Calculated properties

Task: estimate the rev-vdW-DF2 result for tetragonal NiGeTe₂ [P4/nmm].
Answer: density of states within about 0.2 eV of the Fermi level 0.650 states/eV per atom

Q: What does DFT (PBEsol) give for Au2Pb3 [P63/mmc]?
A: The density of states within about 0.2 eV of the Fermi level is 0.494 states/eV per atom.

Q: What does HSE06 hybrid DFT give for rhombohedral Hf₃Co₄Al [R-3m]?
A: The density of states within about 0.2 eV of the Fermi level is 0.258 states/eV per atom, the spin polarisation near the Fermi level is 38.90 %, the shear modulus (Hill average) is 95.47 GPa, the Young's modulus (Hill average) is 228.1 GPa, the elastic constant C11 is 265.1 GPa and the elastic constant C12 is 59.05 GPa.

Q: What does r²SCAN+rVV10 give for Ge2S3Te [P3m1] (on the lattice of Sn2S3Te)?
A: The density of states within about 0.2 eV of the Fermi level is 0.291 states/eV per atom.

Task: estimate the DFT-LDA result for tetragonal Ag₅Zn₂ [I4/mmm].
Answer: density of states within about 0.2 eV of the Fermi level 0.270 states/eV per atom

Q: What does GFN1-xTB (tight binding) give for rhombohedral WSi₄C₅ [R3m]?
A: The density of states within about 0.2 eV of the Fermi level is 0.116 states/eV per atom.

Task: estimate the HSE06+D3(BJ) result for rhombohedral SbS₂H [R3m].
Answer: density of states within about 0.2 eV of the Fermi level 0.497 states/eV per atom and mean Fermi velocity 4.996 10⁵ m/s

Task: estimate the HSE06 hybrid DFT result for Ti2NiZn5 [I4/mmm] (+1% biaxial strain in the (110) plane).
Answer: density of states within about 0.2 eV of the Fermi level 0.475 states/eV per atom, energy relative to the unstrained cell 1.164 meV/atom and mean in-plane stress, positive in tension 1.364 GPa

Measurements on CoPt (P4/mmm) find an ordered moment of 1.7 μB (for Co, on a powder).
Q: What does DFT (PBEsol) give for L10 CoPt [P4/mmm]?
A: The density of states within about 0.2 eV of the Fermi level is 1.088 states/eV per atom, the mean Fermi velocity is 3.858 10⁵ m/s, the spin polarisation near the Fermi level is -62.04 % and the largest spin moment on one atom is 1.835 μB.

Q: What does r²SCAN+rVV10 give for monoclinic IrZrTe₄ [P2/m]?
A: The density of states within about 0.2 eV of the Fermi level is 0.413 states/eV per atom, the shear modulus (Hill average) is 13.45 GPa, the Young's modulus (Hill average) is 35.02 GPa, the Poisson's ratio (Hill average) is 0.302, the longitudinal speed of sound in a polycrystal is 2.466 km/s and the transverse speed of sound in a polycrystal is 1.313 km/s.

Task: estimate the BEEF-vdW result for BaCuO2 [P4/nmm].
Answer: density of states within about 0.2 eV of the Fermi level 0.600 states/eV per atom, spin polarisation near the Fermi level -23.18 % and largest spin moment on one atom 0.212 μB

Q: What does r2SCAN meta-GGA give for VRhCoPd [Pmmm] (remark: doubtful)?
A: The density of states within about 0.2 eV of the Fermi level is 0.622 states/eV per atom, the mean Fermi velocity is 3.456 10⁵ m/s, the spin polarisation near the Fermi level is -82.03 % and the largest spin moment on one atom is 1.782 μB.

Task: estimate the DFT (PBEsol) result for tetragonal ZrAgSi₂ [P4/nmm].
Answer: density of states within about 0.2 eV of the Fermi level 0.426 states/eV per atom, shear modulus (Hill average) 78.94 GPa, Young's modulus (Hill average) 197.6 GPa, elastic constant C11 226.5 GPa, elastic constant C12 116.2 GPa and elastic constant C13 84.11 GPa

Q: What does r2SCAN meta-GGA give for Ta3C4 [Immm] (remark: doubtful: the cell's symmetry or starting geometry may have kept it from a lower structure)?
A: The density of states within about 0.2 eV of the Fermi level is 0.373 states/eV per atom.

Q: What does MGGAC give for monoclinic Hf₂NbTe₆ [C2/m]?
A: The density of states within about 0.2 eV of the Fermi level is 0.484 states/eV per atom.

Q: What does TASK give for tetragonal Ti₃MoC₄ [I4/mmm]?
A: The density of states within about 0.2 eV of the Fermi level is 0.276 states/eV per atom.

Task: estimate the rev-vdW-DF2 result for Cu2Ni3Sn2 [C2/m] (at 9 GPa).
Answer: density of states within about 0.2 eV of the Fermi level 0.551 states/eV per atom

Task: estimate the GAM result for In3Al2N4As [Imm2] (+1.6% biaxial strain in the (001) plane, other dimensions held).
Answer: density of states within about 0.2 eV of the Fermi level 0.090 states/eV per atom, energy relative to the unstrained cell 5.527 meV/atom and mean in-plane stress, positive in tension 3.520 GPa

Task: estimate the DFT-LDA result for hexagonal CaInSn [P6₃/mmc] (at 0.5 GPa) (remark: doubtful).
Answer: density of states within about 0.2 eV of the Fermi level 0.355 states/eV per atom

Q: What does r²SCAN+rVV10 give for tetragonal Pt₂CuAl₄ [I4/mmm]?
A: The density of states within about 0.2 eV of the Fermi level is 0.294 states/eV per atom.

Task: estimate the r2SCAN meta-GGA result for rhombohedral BaZrN₂ [R-3m] (+1.6% biaxial strain in the (10-10) plane, other dimensions held) (remark: doubtful: the average over energy may be far from the value at the Fermi level itself, and can even change the other way).
Answer: density of states within about 0.2 eV of the Fermi level 0.071 states/eV per atom

Q: What does r²SCAN+SOC give for monoclinic NiAg₅In₄ [C2/m] (-1.2% biaxial strain in the (001) plane)?
A: The density of states within about 0.2 eV of the Fermi level is 0.399 states/eV per atom.

Q: What does rVV10+SOC give for UNCl [P4/nmm] (remark: doubtful)?
A: The density of states within about 0.2 eV of the Fermi level is 1.105 states/eV per atom.

Task: estimate the DFT-LDA result for tetragonal Pd₂CuAl [P4/mmm].
Answer: density of states within about 0.2 eV of the Fermi level 0.172 states/eV per atom and mean Fermi velocity 7.099 10⁵ m/s

Q: What does DFT (PBEsol) give for trigonal Ag₃In₂ [P-3m1]?
A: The density of states within about 0.2 eV of the Fermi level is 0.262 states/eV per atom and the energy relative to the Fddd structure is -41.72 meV/atom.

Task: estimate the r2SCAN meta-GGA result for orthorhombic WAs [Pnma].
Answer: density of states within about 0.2 eV of the Fermi level 0.416 states/eV per atom, shear modulus (Hill average) 87.33 GPa, Young's modulus (Hill average) 227.6 GPa, Poisson's ratio (Hill average) 0.303, longitudinal speed of sound in a polycrystal 4.843 km/s and transverse speed of sound in a polycrystal 2.576 km/s

Q: What does r²SCAN+rVV10 give for Sc4PtNi2Sn [R-3m] (on the lattice of Sc4PtNi2Ga)?
A: The density of states within about 0.2 eV of the Fermi level is 0.629 states/eV per atom.

Q: What does vdW-DF-C09 give for rhombohedral TiMoZrS₃Se₃ [R3]?
A: The density of states within about 0.2 eV of the Fermi level is 0.616 states/eV per atom, the spin polarisation near the Fermi level is 17.66 % and the largest spin moment on one atom is 0.795 μB.

Task: estimate the WC result for trigonal Hg₃RbNa₂BiAs [P3m1].
Answer: density of states within about 0.2 eV of the Fermi level 0.356 states/eV per atom

Q: What does r2SCAN meta-GGA give for hexagonal BaCd₂ [P6/mmm] (remark: doubtful: it relaxed to a cell whose proportions differ from the given one's by over 8%)?
A: The density of states within about 0.2 eV of the Fermi level is 0.860 states/eV per atom and the mean Fermi velocity is 4.560 10⁵ m/s.

Task: estimate the DFT-LDA result for γ-Cu₃Sn [Fm-3m] (at 4 GPa).
Answer: density of states within about 0.2 eV of the Fermi level 0.208 states/eV per atom and mean Fermi velocity 12.52 10⁵ m/s

Task: estimate the DFT (PBEsol) result for monoclinic Sr₂WTiO₆ [C2/m] (-2.4% uniaxial strain along [100]).
Answer: density of states within about 0.2 eV of the Fermi level 0.273 states/eV per atom, energy relative to the unstrained cell 5.267 meV/atom and uniaxial stress, positive in tension -5.821 GPa